Calculated properties

1. NaLiInGaS4 [P1]: MACE-MPA-0 (machine-learned potential) volume 24.7 Å³/atom
2. Al2B3As3Sb2 [Imm2]: DFT (r2SCAN) volume 19.2 Å³/atom
3. NiAs-type IrSb: PET-MAD-S 1.6 (machine-learned potential) volume 19.7 Å³/atom
4. Ni2CoIr5 [I4/mmm, #139]: PET-OMat-S (machine-learned potential) volume 13.3 Å³/atom
5. CuNi6Ge [P-6m2, #187], +3% uniaxial strain along [1-100]: MACE-MPA-0 (machine-learned potential) volume 11.4 Å³/atom
6. C4H5BrAtN3 [P-1, #2]: r2SCAN+D3(BJ) volume 14.3 Å³/atom
7. CrSi [P213, #198], -3% uniaxial strain along [110]: BEEF-vdW volume 11.9 Å³/atom; vs experiment: unstrained CrSi (P213): volume = 12.33 Å³/atom (diffraction)
8. GaCuMg2Se4 [Ama2, #40]: PET-MAD-S 1.6 (machine-learned potential) volume 24.1 Å³/atom
9. Sn2Pb4S3Te3 [P3m1, #156]: DFT-PBEsol volume 28.6 Å³/atom
10. C22H24O4 [P-1, #2]: rVV10 (remark: doubtful: the cell isn't fully relaxed) volume 9.0 Å³/atom
11. NaAlTe2 [P-3m1]: PBEsol+D3(BJ) volume 25.4 Å³/atom
12. CoPtBa2Sb2 [P-6m2, #187]: DFT-PBEsol volume 28.1 Å³/atom